## MgZr3 (No. 221), (111) surface
r2SCAN results
surface energy per unit area: 1.6 J/m2

## Na4FeO4 (P-1)
r²SCAN+rVV10 results
cell volume per atom: 13 Å3/atom
experiment: volume 13.48 Å³/atom (diffraction)

## TlBC4N4 (No. 88), gap: G0W0, wavelength: 589, thickness: 500
an independent-particle absorption spectrum (r²SCAN+rVV10, shifted to G0W0's gap) results
computed absorption onset relative to the band gap: 0.01 eV
refractive index n (λ = 589 nm): 1.66
birefringence Δn at 589 nm: 0.021

## SrCuSb (No. 194), (0001) surface, slab: large
r2SCAN results
r²SCAN ΔE_ads(H): -0.67 eV

## Tb3Si2S8I (No. 15)
r2SCAN results
mass per unit volume: 4.81 g/cm³
ΔE vs. competing phases: 13 meV/atom
experiment: density 4.858 g/cm³ (single crystal, calculated from X-ray cell)

## VHSe2 (No. 194)
r²SCAN+rVV10 results
sliding barrier ΔE_slide: 2.68 meV Å⁻²
barrier height for layer gliding (at the higher-barrier gap where there are two): 2.68 meV Å⁻²

## CuAu-ordered GaAlAs2, (100) surface, against: water
r²SCAN+rVV10 results
ionization potential (semilocal DFT): 5.38 eV
electron affinity at the semilocal level: 3.90 eV

## LiGdCuTe4 (No. 129)
r²SCAN+rVV10 results
elongation of the Wulff polyhedron: 1
flatness of the equilibrium crystal shape: 2.83
percentage of total facet area from the dominant form in the equilibrium morphology: 59 %
surface energy weighted by Wulff facet area fractions: 0.32 J/m2
E_f of a 5 nm nanoparticle: -0.762 eV/atom

## Fe3CoAl4 (No. 123)
r2SCAN results
current spin polarisation (positive for majority spin): 0.00 %
min. plasma freq. over all directions: 2.68 eV
free-carrier plasma frequency along the direction where it is highest: 2.82 eV
ρ_0λ: 27.0 10⁻¹⁶ Ω m²
resistivity–mean free path product along the most favorable axis: 23.9 10⁻¹⁶ Ω m²
ρ × λ (worst-case axis): 36.5 10⁻¹⁶ Ω m²

## Li3Cu4CoO8 (No. 12)
r2SCAN results
elongation of the Wulff polyhedron: 1.03
flatness of the equilibrium crystal shape: 1.77
percentage of total facet area from the dominant form in the equilibrium morphology: 47 %
surface energy weighted by Wulff facet area fractions: 0.888 J/m2
E_f of a 5 nm nanoparticle: -1.155 eV/atom
sphericity of the equilibrium crystal shape: 0.80

## Ta3S2 (No. 39)
r²SCAN+rVV10 results
G: 79 GPa
Young's modulus of elasticity: 199 GPa

## CrPd5As (No. 123)
r2SCAN results
net spin moment: 0.0 Bohr magnetons per atom

## beta-CuSCN (No. 160)
HSE06 results
net spin moment: 0.0 Bohr magnetons per atom

## Y5Ge3N (No. 193), (10-12) surface
r²SCAN+rVV10 results
surface energy per unit area: 1.5 J/m2

## LaPd5 (No. 191)
r2SCAN results
mass per unit volume: 10.08 g/cm³
ΔE vs. competing phases: -36 meV/atom
E_coh: 4.67 eV/atom
density of states at the Fermi level: 0.99 per eV per atom

## ZrSBr (No. 59), (001) surface
r²SCAN+rVV10 results
WF: 5.0 eV

## Ta4MoC4 (No. 87)
PBEsol results
mass per unit volume: 13.68 g/cm³
ΔE vs. competing phases: -8 meV/atom
density of states at the Fermi level: 0.24 per eV per atom

## PtTe5 (No. 10)
r2SCAN results
G: 23 GPa
Young's modulus of elasticity: 56 GPa

## Pd5Bi2 (C2/m), (40-3) surface
r2SCAN results
WF: 4.3 eV

## clinopyroxene MgGeO3 (C2/c)
NEVPT2 results
Ni²⁺ ³T_2 absorption band energy: 1.045 eV
position of the ³A_2(³F) → ³T_1(³F) band of Ni²⁺: 1.77 eV
ligand-field excitation energy to the ³T_1(P) state of nickel(II): 3.37 eV

## AsO2 (No. 62)
r²SCAN+rVV10 results
energy cost of exfoliation per unit area (ΔE_exf): 58.4 meV Å⁻²

## Y2CuSb4 (P-4m2), (001) surface
r²SCAN+rVV10 results
surface energy per unit area: 0.9 J/m2

## YWN2 (P-1)
r²SCAN+rVV10 results
cell volume per atom: 12 Å3/atom

## SrSiTeO6 (No. 149)
r²SCAN+rVV10 results
net spin moment: 0.0 Bohr magnetons per atom